Calculated properties

formula, symmetry, system, theory, remark, result, measured
orthorhombic PtNi₅, Cmmm, -, MEAM (force field), -, volume per atom 11.6 Å3/atom, -
Hf4ZrS10, C2/m, "sheet, 1 layer", DFT (LDA), -, calculated smallest valence-to-conduction band gap at the same k-point 1.015 eV, -
tetragonal SiGeO₄(100) slab, P-42₁m, 8.7 Å thick, DFT (r2SCAN), -, calculated smallest valence-to-conduction band gap at the same k-point 3.415 eV, -
GeSi5, I-4m2, "(100) surface, 5.8 Å film, hydrogen-capped", DFT-PBE, -, conduction band minimum below the vacuum level 3.18 eV, -
tetragonal HfO₂(100) slab, -, 7.2 Å thick, HSE06@PBE, -, calculated band-gap energy 5.53 eV, bulk HfO2 (phase not stated): band gap = 5.78 eV
CdHg2ZnS4, Cm, "(010) surface, 6.2 Å film", DFT-PBE, -, calculated band-gap energy 1.36 eV, -
hexagonal MoTe₂, -, "2D form, 3-layer stack", PBE0@PBE, -, ionisation energy 5.25 eV, "MoTe2 (P63/mmc): ionisation energy = 4.9 eV ((0001) face, photoemission)"
FeB-type ZrGe(100) slab, -, 14.2 Å thick, AM05, -, electron work function 2.73 eV, -
hexagonal TaWS₄, P-6m2, "P on the S site (next to 3 Ta), 25% P doping, +1% biaxial strain in the (0001) plane", PBE+D3(BJ), -, unit-cell parameter a 3.260 Å; lattice parameter c 11.97 Å; average nearest-neighbor distance at the 3-coordinate dopant site 2.458 Å; change in average atomic volume -0.257 %, -
TaNi3, Pmmn, "(100) surface, 4.3 Å film", DFT-PBE, -, surface energy per unit area 2.20 J/m2, -
Na4PBr, R-3m, "S substituting for Br, 1 in 4", DFT (r2SCAN), "doubtful: the moment doesn't fit the electron count, so bands are partly filled on this k-mesh", calculated largest eigenvalue gap in the neighborhood of the Fermi level 0.559 eV; calculated electronic gap between occupied and empty levels 0.000 eV, -
CuInSe2, P3m1, "(11-20) surface, 4.1 Å film", DFT-PBE, -, ionisation energy 5.00 eV, "CuInSe2 (I-42d): ionisation energy = 5.65 eV (single crystal, (011) face, photoelectron spectroscopy)"
rhombohedral Mg₂Zn₃O₅, R3m, "neutral vacancy on the Mg sublattice (site 1 of 2), calculated in a cell of 30 atoms", DFT-PBE, "doubtful: the moment doesn't fit the electron count, so bands are partly filled on this k-mesh", total spin magnetic moment of the cell 1.754 Bohr magnetons; largest local spin magnetic moment μ_spin 0.357 Bohr magnetons, -
tetragonal SnSiGe₂, P-4m2, -, DFT-PBEsol, -, average DOS within approximately ±0.4 eV of the Fermi level 0.058 states/eV per atom; excess enthalpy over a mechanical mixture of F-43m SiGe and F-43m SnGe 40.67 meV/atom, -
Ru4GeSi3, R3, "Mn substituting for Ru (next to 1 Ge, 6 Ru and 6 Si), 6.25% Mn", DFT-PBE, -, calculated electronic gap between occupied and empty levels 0.000 eV, -
CaBeZnGe2, P4/nmm, -, DFT (LDA), -, unit-cell parameter a 4.041 Å; lattice parameter c 9.937 Å; density ρ 5.315 g/cm³; average nearest-neighbor distance ⟨dNN⟩ 2.476 Å; shortest interatomic distance 2.219 Å, -
ferroelectric LiTaO₃(11-20) slab, -, 10.4 Å thick, MACE-MPA-0 (machine-learned potential), -, surface energy per unit area 1.15 J/m2, -
rhombohedral MgGeN₂(11-20) slab, R-3m, 8.9 Å thick, DFT-PBEsol, -, surface energy per unit area 2.19 J/m2, -
orthorhombic NbMoS₄, Pmn2₁, -, DFT-PBE, -, average DOS within approximately ±0.4 eV of the Fermi level 0.635 states/eV per atom, -
face-centered cubic Pt(001) slab, -, 6.0 Å thick, PET-OMAD-S (machine-learned potential), -, surface energy per unit area 2.06 J/m2, Pt (Fm-3m): mean surface energy = 2.28 J/m² (at the melting point)
cubic MoNiSi(110) slab, F-43m, 5.9 Å thick, DFT-PBE, -, surface energy per unit area 1.73 J/m2, -
tetragonal HfTi₄N₅(001) slab, I4/m, 4.3 Å thick, DFT-PBEsol, -, electron work function 2.39 eV, -
trigonal ZrTi₂N₃, P-3m1, "Hf on the Zr site, substituted fraction x = 1/4", MACE-MPA-0 (machine-learned potential), -, substitution energy -0.30 eV, -
Ti₂CGa MAX phase, -, -, DFT-PBE, -, average DOS within approximately ±0.4 eV of the Fermi level 0.388 states/eV per atom, -